DFT results

In the lab, unstrained La2O3 (P-3m1) shows a band gap of 6.0 eV. We ran HSE06@PBE on hexagonal lanthanum oxide (+2.25% equibiaxial strain in (0001)) and found that its calculated band gap is 5.5 eV.
We ran PBE on a freestanding sheet of antimony telluride (Sb₂Te₃) (uniaxial strain εxx = +1.6%, x ∥ shortest lattice vector) and found that its electron affinity is 4.5 eV.
When Ga3PAs2 [Cm] (Cm order with 50% unlike pairs) is calculated with GFN1-xTB (tight binding), the energy relative to the Cm order with 44% unlike pairs is -1.317 meV/atom.
We ran PBE+D3(BJ) on La-123 (La-123) (uniaxial strain ε = +2% along [001]) (remark: doubtful) and found that its density of states within about 0.4 eV of the Fermi level is 0.346 states/eV per atom.
When Ba₂SnTiO₆ [Amm2, no. 38] (+1.5% strain along the [001] axis, no transverse cell relaxation) is calculated with HSE06+D3(BJ), the calculated band gap is 3.8 eV.
We ran PBE+D3(BJ) on HfTiTe₄ [P3̄m1, no. 164] (remark: without LO-TO splitting) and found that its highest zone-center phonon is 271 cm⁻¹.
When a freestanding sheet of WVS₄ (strained +1.6% along both in-plane axes) is calculated with PBEsol, the calculated band gap is 0.0 eV.
In experiments on ZnS (P63mc), the volume is 19.81 Å³/atom (4-layer polytype, diffraction). When 4H-zinc sulfide is calculated with r2SCAN, the volume is 20 Å³ per atom.